DFT results

MACE-MPA-0 (machine-learned potential) gives CuAgCo in P3m1, #156 (remark: not the ground state) a Voigt–Reuss–Hill shear modulus of 43.46 GPa, an isotropic Young's modulus in the Voigt–Reuss–Hill (VRH) scheme of 116.6 GPa, a C11 of 217.9 GPa, a C12 of 113.3 GPa, a C13 of 63.16 GPa and a C33 of 197.9 GPa. In experiments on TiO2 (I41/amd), the volume is 11.37 Å³/atom (298 K, diffraction). PBEsol predicts that TiO₂ (anatase) has a volume per atom of 11.3 A^3/atom. r2SCAN gives VTiHf₂O₈ in Cm, #8 (-2.25% [001] uniaxial strain, lateral dimensions fixed) a maximum local spin moment of 1.004 Bohr magnetons and an applied uniaxial stress (σ > 0 for tension) of -6.808 GPa. PBEsol predicts that Al₂CoNb in P4/mmm, #123 has a volume per atom of 14.1 A^3/atom. SevenNet-0 (machine-learned potential) gives Zr₂PbCaO₆ in P4mm, #99 a relative total energy (P4/mmm phase taken as zero) of -52.93 meV per atom. In experiments on In2O3 (R-3c), the optical gap is 3.7 eV (corundum (α)). PBE0@PBE predicts that corundum-type In₂O₃ in R3̄c, #167 has a calculated band gap of 3.43 eV. MACE-MPA-0 (machine-learned potential) predicts that ScIr6AsP3 in P-6 has a ΔE_f of -0.51 eV atom⁻¹. PBE gives a 2D sheet of SnSe₂ (at the lattice parameters of SnS₂) an E_vac − E_VBM of 5.79 eV. PBE predicts that InHg in R3̄m, #166 (at the lattice parameters of TlIn) has a DOS within ~0.2 eV of E_F of 0.498 states/eV per atom and a ⟨v_F⟩ of 10.37 10⁵ m/s. r2SCAN gives AlBN₂ in Pmc2₁, #26 ([100] axis strained uniaxially by +2%) (remark: doubtful) a m_h* (harmonic average over directions) of 0.969 m0. LDA predicts that HgCdSTe in P3m1 has a frequency of the lowest Γ-point optical mode (negative values denote imaginary frequencies) of 22.23 cm^-1. When unstrained BAs (F-43m) is measured, the band gap is 1.8 eV (approximate value). SCAN predicts that cubic BAs in F-43m (-0.5% biaxial strain in the (001) plane) has a calculated band gap of 1.35 eV. PW91 predicts that GaMoAs in I4mm, #107 (remark: doubtful: it includes the strain energy of another functional's geometry) has a ΔE_f of -0.17 eV atom⁻¹. PET-OMat-S (machine-learned potential) predicts that ScBa₂SbS₆ in Fm3̄m, #225 has a volume per atom of 25.4 A^3/atom. PBE gives CuRh2O4 in Fd-3m (+1% biaxial strain in the (001) plane) (remark: doubtful) a DOS within ~0.4 eV of E_F of 0.654 states/eV per atom and a spin polarization P close to the Fermi level of -19.44 %. PBEsol gives RuNi₂Co in Cmmm, #65 a net magnetic moment μ of 0.80 μB/atom. PBE gives MnCr₂P₃ in Pm, #6 a calculated gap between occupied and unoccupied bands at the sampled k-points (may overestimate the band gap, reported as 0 below 0.1 eV) of 0.00 eV. PBE gives TiV2NbO8 in Pmmm (-1.6% uniaxial strain along [100]) a lattice parameter a of 2.909 Å, a unit cell dimension b of 6.605 Å, a unit-cell edge length c of 6.673 Å, a crystallographic density D_x of 4.800 g/cc, a mean nearest-neighbour distance of 1.963 Å and a shortest O–neighbor distance in the first coordination shell of 1.951 Å. vdW-DF-cx gives SrCaNF in R3m, #160 (+0.5% (0001) biaxial strain) a volume per atom of 17.1 A^3/atom. When Si0.5Ge0.5 (alloy, amorphous) is measured, the optical gap is 1.43 eV (film, hydrogenated a-Si,Ge:H, about 50 at.% Ge, magnetron sputtered, Tauc plot). HSE06 gives SiGe in P3̄m1, #164 (+1.2% (0001) biaxial strain) a calculated band gap of 0.79 eV. rSCAN predicts that HfSiC₂ in P3m1, #156 has a calculated band gap of 1.39 eV. Experiment gives Sn (Fd-3m) a bulk modulus of 43 GPa (diamond cubic (alpha)). WC gives alpha-Sn in Fd-3m a B_0 of 43 GPa. PBE gives WVC in P3m1, #156 a DOS within ~0.2 eV of E_F of 0.475 states/eV per atom and a ⟨v_F⟩ of 4.862 10⁵ m/s. PBE predicts that GaAlNAs in R3m has a lattice parameter a of 3.549 Å, a unit-cell edge length c of 18.25 Å, a crystallographic density D_x of 4.646 g/cc, a mean nearest-neighbour distance of 2.110 Å, a shortest Ga–neighbor distance in the first coordination shell of 1.997 Å and a longest center-to-vertex distance in the Ga coordination polyhedron of 1.997 Å.